[DFT-PBEsol] In₂BiAs (space group P4̄m2), same cell size and shape as In₂BiSb: bulk modulus B0 = 26 GPa
[GAM] Ni₇Sn (space group Fm3̄m): total magnetic moment per atom = 0.4 Bohr magnetons per atom
[r²SCAN+D3(BJ)] C₈H₇BrO₂ (space group P1̄), biaxial ε∥ = -2%, (001) plane: d_max from C to its first coordination shell = 1.466 angstrom, strain component in the direction normal to (001) = 2.029 %
[DFT-PBEsol] RbKZnSe (space group F4̄3m), same cell size and shape as RbKZnTe: calculated band gap = 1.6 eV
[hybrid DFT (HSE06)] YMnCuSb₂ (space group I4̄m2) (remark: not the ground state): electronic DOS in a window of about ±0.2 eV centered on the Fermi energy = 0.424 states/eV per atom, spin polarization near EF = -22.57 %, maximum local spin moment = 4.116 Bohr magnetons
[r²SCAN+D3(BJ)] BaIr2Ga5 (space group Immm): atomic volume = 20 Å^3/atom
[DFT (LDA)] Pd₂AuMg (space group P4₂/mmc): electronic DOS in a window of about ±0.4 eV centered on the Fermi energy = 0.306 states/eV per atom
[DFT-PBEsol] TaAgCu₄ (space group F4̄3m): atomic volume = 13 Å^3/atom
[DFT-PBEsol] LiGeBiTe₃ (space group P3m1): elastic stiffness coefficient c13 = 23.63 GPa, elastic stiffness coefficient c33 = 54.76 GPa, elastic stiffness coefficient c44 = 22.96 GPa, Hill-averaged Poisson ratio = 0.249, polycrystalline longitudinal elastic wave velocity vl = 3.183 km s⁻¹, S-wave velocity of the polycrystalline material = 1.840 km s⁻¹
[SevenNet-0 (machine-learned potential)] La2IrGe (space group P21/m) (remark: doubtful: it relaxed to a cell whose proportions differ from the given one's by over 8%): enthalpy of formation = -0.8 eV/atom
[MACE-MPA-0 (machine-learned potential)] VGaO3 (space group P63/mmc): lowest Γ-point phonon frequency excluding acoustic modes (imaginary reported as negative) = 96.68 cm⁻¹
[DFT (r2SCAN)] H8NC3Cl (space group P21/c): atomic volume = 10 Å^3/atom; vs experiment: volume 9.42 Å³/atom (296 K, diffraction)